Formula	Symmetry	Case	Functional	Computed smallest direct gap [eV]	measured
MgHgS2	P-4m2	-	GGA-PBEsol	1.077	-
Cu2S	P43212	-0.5% uniaxial strain along [110]	PBE0	2.583	Cu2S (monoclinic low chalcocite, P21/c): smallest direct gap 1.28 eV (nanostructure, film, UV-visible reflectance)
CsCl-type TlCl	-	-	HSE03	2.796	smallest direct gap 3.41 eV (CsCl structure, 4.2 K, X6+ to X6-)
wurtzite GaP	P63mc	-	GW (G0W0 from PBE)	2.142	GaP (wurtzite, P63mc): band gap 2.13 eV (nanostructure, 4 K)